WLu2O6 (I-42m) was studied in DFT-r2SCAN, where its theoretical band gap equals 4.28 eV.
V3N2 (R-3c) (on the lattice of Nb3N2) was studied in DFT-HSE06, where its theoretical band gap equals 0.00 eV.
Within optB88-vdW, Pd3NiNb4Ta4 (I4mm) is found to have a theoretical band gap of 0.00 eV.
Within DFT-HSE06, Ni3Ag (Pm-3m) (on the lattice of Ni3In) is found to have a theoretical band gap of 0.00 eV.
Experiment gives CaO (Fm-3m) a band gap of 7.0 eV. rock-salt CaO (Fm-3m) was studied in MS0, where its theoretical band gap equals 4.36 eV.
MoW2 (Cmcm) was studied in DFT-HSE06, where its theoretical band gap equals 0.00 eV.
Within HSE06+D3(BJ), WRe2S5Te (P3m1) is found to have a theoretical band gap of 0.00 eV.
Within SCAN, Al2AsSb (P3m1) (at 0.5 GPa) is found to have a theoretical band gap of 0.70 eV.
In experiments on BeO (P63mc), the band gap is 10.6 eV. Within B1WC, beryllium monoxide (P63/m) is found to have a theoretical band gap of 8.10 eV.
LuSc3O6 (P3m1) was studied in optPBE-vdW, where its theoretical band gap equals 3.42 eV.
InK4I3Br2 (C2/m) (+1% uniaxial strain along [010]) was studied in DFT (LDA), where its theoretical band gap equals 2.66 eV.
Within RS-DDH, AlSiTe (C2/m) is found to have a theoretical band gap of 1.48 eV.
Within evGW0@PBEsol, SnPS3 (R-3) (-3% uniaxial strain along [11-20]) (remark: doubtful: the cells may differ in a second way, such as a distortion that only some of them made, so their differences needn't come from the stated change) is found to have a theoretical band gap of 2.12 eV.
SrCs2Se2O8 (R-3m) was studied in DFT-HSE06, where its theoretical band gap equals 6.16 eV.
Within MS2, Zn5MgSe4Te2 (P3m1) is found to have a theoretical band gap of 0.95 eV.
Within DFT-HSE06, Cs2MoF5 (P4/mmm) (+1.5% biaxial strain in the (001) plane) (remark: not the ground state) is found to have a theoretical band gap of 3.35 eV.
Ga2In2As3Sb (Cmm2) was studied in sX-LDA, where its theoretical band gap equals 0.17 eV.
Experiment gives GaP (P63mc) a band gap of 2.19 eV (nanostructure, film, 10 K, photoluminescence excitation). hexagonal gallium monophosphide (+0.5% biaxial strain in the (11-20) plane) was studied in sX-LDA, where its theoretical band gap equals 1.76 eV.
Within DSH, Ba4AsSe2Br (P2/m) (on the lattice of Ba4AsSe2Cl) is found to have a theoretical band gap of 1.50 eV.
Experimentally, Zn0.75Mg0.25S (alloy, P63mc) has a band gap of 3.95 eV (film, 300 K, optical transmission). Within OFR2, Zn3MgS4 (P-43m) is found to have a theoretical band gap of 2.53 eV.
Within PBEsol+D3(BJ), SrBaNF (R3m) is found to have a theoretical band gap of 1.77 eV.
Within DD-r2SCANH, B2PAs (P-4m2) (+1.5% biaxial strain in the (100) plane) is found to have a theoretical band gap of 1.74 eV.
BiSbOS2 (Ima2) (on the lattice of YBiOS2) was studied in DFT-HSE06, where its theoretical band gap equals 1.37 eV.
Within HISS, CuRb5O2Te (P4/mmm) is found to have a theoretical band gap of 2.68 eV.